* scandium indium nitride (Sc$_3$InN$_4$) (C2/m), under biaxial strain of -1.5% in the (001) plane: revTPSS hole conductivity effective mass (directional harmonic mean) 0.408 m₀
* fcc Co: r2SCAN bulk elastic modulus 217 GPa; vs lab value: bulk modulus = 187 GPa (fcc)
* strontium titanium oxide (SrTiO$_3$) (Amm2): PBEsol V/N 11.8 A^3/atom; vs lab value: SrTiO3 (Pm-3m): volume = 11.91 Å³/atom (diffraction)
* AuSbZr$_2$O$_6$ (P4/mmm): PBE D$_{calc}$ 7.125 g/cm3, mean nearest-neighbour (NN) spacing 2.215 angstrom, a-axis length 4.071 angstrom, lattice constant c 8.399 angstrom, mean distance between the gold site and the 20 closest atoms 3.282 angstrom